{"compound": "Sn3GeS4Se4", "system": "isolated sheet", "method": "DFT (r2SCAN)", "remark": "doubtful", "valence band maximum below the vacuum level [eV]": 6.48}
{"compound": "2H ε-gallium selenide", "system": "isolated sheet, 1 monolayer", "method": "r2SCAN+D3(BJ)", "valence band maximum below the vacuum level [eV]": 6.15, "lab value": "GaSe (P-6m2): ionisation energy = 5.4 eV (ultraviolet photoemission in ultrahigh vacuum)"}
{"compound": "sinoite (disilicon dinitride oxide)", "system": "(010) face, d_slab = 11.1 Å", "method": "MS2", "valence band maximum below the vacuum level [eV]": 6.69}
{"compound": "Rb2BrI(110) slab", "space_group": "P4/mmm, tetragonal", "system": "d_slab = 10.6 Å", "method": "PBE+D4", "valence band maximum below the vacuum level [eV]": 5.67}
{"compound": "YAl3N4(11-20) slab", "space_group": "P3m1, trigonal", "system": "d_slab = 4.9 Å", "method": "DFT-PBE", "valence band maximum below the vacuum level [eV]": 4.29}
{"compound": "InGa2As2Bi(11-20) slab", "space_group": "P3m1, trigonal", "system": "d_slab = 8.6 Å", "method": "DFT-PBEsol", "valence band maximum below the vacuum level [eV]": 4.44}
{"compound": "InAlAsSb(11-20) slab", "space_group": "R3m, rhombohedral", "system": "d_slab = 8.8 Å", "method": "DFT-PBEsol", "valence band maximum below the vacuum level [eV]": 4.99}
{"compound": "tetragonal hafnium oxide(100) slab", "system": "d_slab = 10.7 Å", "method": "rSCAN", "valence band maximum below the vacuum level [eV]": 6.04}
{"compound": "CdZn4Se5(100) slab", "space_group": "I-4m2, tetragonal", "system": "d_slab = 8.2 Å", "method": "DFT-PBEsol", "valence band maximum below the vacuum level [eV]": 5.80}
{"compound": "Hf2S3Se", "space_group": "Cm", "system": "sheet, 3 layers", "method": "PBEsol+D3(BJ)", "valence band maximum below the vacuum level [eV]": 5.78}
{"compound": "CrCS(100) slab", "space_group": "Pmn21, orthorhombic", "system": "d_slab = 4.3 Å", "method": "DFT-PBE", "remark": "doubtful", "valence band maximum below the vacuum level [eV]": 5.08}
{"compound": "sodium bismuth fluoride (NaBiF4)", "space_group": "R-3m, rhombohedral", "system": "(11-20) face, d_slab = 8.0 Å", "method": "HSE06@PBE", "valence band maximum below the vacuum level [eV]": 7.57}
{"compound": "Pb5Se2Te3(010) slab", "space_group": "C2/m, monoclinic", "system": "d_slab = 6.3 Å", "method": "revPBE", "valence band maximum below the vacuum level [eV]": 4.25}
{"compound": "BiSbSe2I2", "space_group": "P21/m, monoclinic", "system": "isolated sheet, 2-layer-thick film", "method": "PBE+D3(BJ)", "valence band maximum below the vacuum level [eV]": 5.70}
{"compound": "CaAl2Si2(11-20) slab", "space_group": "P-3m1, trigonal", "system": "d_slab = 4.2 Å", "method": "PBEsol+D3", "valence band maximum below the vacuum level [eV]": 4.39}
{"compound": "Al2InGa3Sb6(010) slab", "space_group": "Cm, monoclinic", "system": "d_slab = 13.1 Å", "method": "DFT (LDA)", "valence band maximum below the vacuum level [eV]": 4.80}
{"compound": "rutile-type silica(110) slab", "system": "d_slab = 8.9 Å", "method": "HSE06@PBE", "valence band maximum below the vacuum level [eV]": 9.10, "lab value": "SiO2 (amorphous): ionisation energy = 9.4 eV"}
{"compound": "TlBS3(010) slab", "space_group": "P21/c, monoclinic", "system": "d_slab = 5.9 Å", "method": "r2SCAN+rVV10", "valence band maximum below the vacuum level [eV]": 4.93}
{"compound": "Ga3In2Sb5(11-20) slab", "space_group": "R3m, rhombohedral", "system": "d_slab = 6.7 Å", "method": "DFT (LDA)", "valence band maximum below the vacuum level [eV]": 4.70}
{"compound": "GaInSb2(11-20) slab", "space_group": "P3m1, trigonal", "system": "d_slab = 8.8 Å", "method": "DFT-PBE", "valence band maximum below the vacuum level [eV]": 4.74}
{"compound": "Sn2MgO3", "space_group": "Cmme, orthorhombic", "system": "isolated sheet, 2-layer-thick film", "method": "DFT (LDA)", "valence band maximum below the vacuum level [eV]": 4.11}
{"compound": "ScInGa2O6(10-10) slab", "space_group": "P-3m1, trigonal", "system": "d_slab = 8.6 Å", "method": "DFT-PBEsol", "valence band maximum below the vacuum level [eV]": 6.38}
{"compound": "GaAl5N6", "system": "slab cut parallel to the (10-10) plane, thickness ≈ 9 Å, indexed as {11-20} in the underlying hexagonal cell, Sc substituted for the outermost Al", "method": "DFT (LDA)", "valence band maximum below the vacuum level [eV]": 4.14}
{"compound": "Sn2SSe3", "space_group": "Pm", "system": "sheet, 2 layers", "method": "rev-vdW-DF2", "remark": "doubtful", "valence band maximum below the vacuum level [eV]": 6.25}